DFT results

PET-OMat-S (machine-learned potential) gives CuNiSn [I4/mmm] a modulus of rigidity (Hill average) of 48.03 GPa, a VRH Young's modulus of 127.0 GPa, an elastic stiffness c11 of 158.1 GPa, an elastic stiffness c12 of 100.6 GPa, an elastic stiffness c13 of 96.03 GPa and an elastic stiffness c33 of 173.0 GPa.
RPBE predicts that rock-salt VN [Fm-3m] has a V/N of 8.9 Å³/atom. Experiment gives it a volume of 8.77 Å³/atom (diffraction).
SevenNet-l3i5 (machine-learned potential) gives CuCd$_2$ZnO$_4$ [P3m1] a modulus of rigidity (Hill average) of 19.52 GPa, a VRH Young's modulus of 55.26 GPa, an elastic stiffness c11 of 135.1 GPa, an elastic stiffness c12 of 95.18 GPa, an elastic stiffness c13 of 88.81 GPa and an elastic stiffness c33 of 170.7 GPa.
PET-OMat-S (machine-learned potential) predicts that LiRhAl$_2$ [Fm$\bar{3}$m] (ε$_{biax}$ = -1% in the (001) plane) (remark: without LO-TO splitting) has an ω$_{max}$(Γ) of 441 cm-1.
PET-MAD-S 1.6 (machine-learned potential) predicts that YIn$_2$GaO$_6$ [R3] has an elastic stiffness c44 of 66.27 GPa.
DFT (LDA) predicts that SnGe [P6$_3$mc] has a density of states within about 0.2 eV of the Fermi energy of 0.027 states/eV per atom.
DFT-PBEsol gives Pb$_2$ZrNbO$_6$ [Fm$\bar{3}$m] a V/N of 13.7 Å³/atom.
DFT-PBE gives MnFe$_2$ [Fmmm] a density of states within about 0.2 eV of the Fermi energy of 1.154 states/eV per atom, a Fermi velocity averaged over the Fermi surface of 3.042 10⁵ m/s, an electron spin polarization in an energy window around E$_F$ of 47.90 % and a maximum local spin moment of 2.150 Bohr magnetons.
DFT-PBE gives MoFe$_2$Al [Fm$\bar{3}$m] a net magnetic moment μ of 0.19 μB/atom.
PBE+U gives EuCo$_3$Al$_2$ [P6/mmm] a formation energy from the elements of -0.20 eV atom⁻¹.
DFT-PBEsol predicts that PrPt$_4$In [F$\bar{4}$3m] (ε$_{biax}$ = +1% in the (001) plane) has a density of states within about 0.2 eV of the Fermi energy of 1.728 states/eV per atom, an electron spin polarization in an energy window around E$_F$ of 71.92 %, a maximum local spin moment of 1.836 Bohr magnetons, a total energy per atom referenced to zero strain of 2.450 meV/atom and an average of the two in-plane principal stresses (tension taken as positive) of 2.181 GPa.
rigid-ion Morse (force field) gives Ruddlesden-Popper Sr$_2$TiO$_4$ [I4/mmm] (ε$_{biax}$ = +0.75% in the (100) plane) (remark: without LO-TO splitting) an ω$_{max}$(Γ) of 698 cm-1. Measurements on unstrained Sr2TiO4 (I4/mmm) find a highest zone-centre phonon of 578 cm⁻¹ (powder, Raman).
PBE+U gives wurtzite CuCl [P63mc] a V/N of 20.3 Å³/atom. In the lab, it shows a volume of 21.25 Å³/atom (diffraction).
PET-OMat-S (machine-learned potential) gives Ga3AlAs3Bi [Pm] a V/N of 26.1 Å³/atom.
DFT-PBEsol gives TiGeO$_4$ [Cmmm] (ε$_{biax}$ = +1% in the (010) plane) a lowest optical phonon frequency at Γ (imaginary shown as negative) of 22.57 cm-1.
DFT-HSE06 gives Sn$_2$ZrTiO$_6$ [P4mm] (remark: doubtful: the step to a band edge, which was taken from another method's bands, may not hold here) a calculated band gap of 2.81 eV.
DFT-PBE predicts that 3C-SiC has a ⟨ε$_∞$⟩ of 6.980, an isotropically averaged refractive index n(λ → ∞) of 2.642 and a n$_e$ − n$_o$ of 0.000. Experiment gives SiC (F-43m) an electronic permittivity of 6.38 (3C, 298 K) and a refractive index of 2.7 (3C, at 500 nm). Experiment gives SiC (moissanite, P63mc) a size of the birefringence of 0.043 (synthetic).
DFT-PBEsol gives CSiO$_4$ [F$\bar{4}$3m] (remark: doubtful) a harmonic mean of the directional hole effective masses of 1.415 m₀.
revTPSS predicts that TiTaNi2Al4 [Pmm2] (+2.25% shear strain between [001] and [010]) has a N(E$_F$) of 0.647 states/eV per atom.
DFT-PBE predicts that MgFeO$_2$ [Pmmm] (ε$_{biax}$ = +1% in the (001) plane) (remark: doubtful) has a density of states within about 0.4 eV of the Fermi energy of 0.642 states/eV per atom.
DFT-PBEsol gives NbWTi2O8 [Immm] (+3% uniaxial strain along [100]) a density of states within about 0.4 eV of the Fermi energy of 0.576 states/eV per atom, a total energy per atom referenced to zero strain of 7.869 meV/atom and a uniaxial tensile stress (negative in compression) of 7.878 GPa.
DFT (LDA) gives MgCl$_2$ [Pnnm] a Debye characteristic temperature from elastic data of 366.7 K.
r2SCAN+D3(BJ) gives HfTiS$_4$ [P$\bar{3}$m1] (+2% biaxial (0001) strain at constant perpendicular cell length) a mean nearest-neighbour distance of 2.496 angstrom, a minimum first-shell distance around Hf of 2.529 angstrom and a longest Hf–neighbour distance in the first coordination sphere of 2.529 angstrom.
r2SCAN+D4 gives MgZn$_2$O$_3$ [Cm] (Cm ordering, 44% unlike pairs) a calculated minimum direct band gap of 1.954 eV. Experiment gives MgZn2O3 (alloy, P63mc) a band gap of 3.99 eV (film, optical transmission).